Simulation summary

formula, symmetry, case, method, volume [Å^3/atom], observed
LaMnSi, P4/nmm, spins ferromagnetic, DFT-PBEsol, 19.8, -
HfCl4, C2/c, -, PBE+D3(BJ), 27.5, HfCl4 (P2/c): volume = 27.35 Å³/atom (diffraction)
CdI2-type MgBr2, -, -, r2SCAN+D3(BJ), 26.3, -
FeGa2Te4, P-42m, pressurized to 3 GPa, DFT-PBE, 28.8, -
ordered Mg0.75Cd0.25O, Pm-3m, (001)-plane biaxial strain: +2%, BLYP, 11.7, -
ordered W0.5Mo0.5SeTe, P3m1, (0001)-plane biaxial strain: -0.5%, PBE+D3(BJ), 21.6, -
CuO, P42/mmc, (001)-plane biaxial strain: -1.5%, DFT (LDA), 10.2, unstrained CuO (C2/c): volume = 10.13 Å³/atom (diffraction)
TiNbVN3, Imm2, uniaxial [100] strain of +3%, DFT-PBE, 9.9, -
ordered Hf0.75Zr0.25O2, I-42m, uniaxial [001] strain of -2%, DFT-PBEsol, 10.7, -
KScHf2O6, Amm2, -, MACE-MPA-0 (machine-learned potential), 14.1, -
ScSnSe2I, I-4m2, uniaxial [001] strain of +2%, DFT (LDA), 31.9, -
CSi7, Cm, (001)-plane biaxial strain: -1.5%, Tersoff (force field), 16.8, -
Sr2SnNbO6, P4/mmm, -, DFT-r2SCAN, 13.4, -
GaAl2B2As5, Imm2, uniaxial [100] strain of -2%, DFT-r2SCAN, 18.7, -
cubic perovskite CaTiO3, -, -, DFT-PBE, 11.7, CaTiO3 (Pnma): volume = 11.18 Å³/atom (diffraction)
ordered Hf0.25Ti0.75O2, Cm, (001)-plane biaxial strain: +2.4%, GFN1-xTB (tight binding), 11.6, -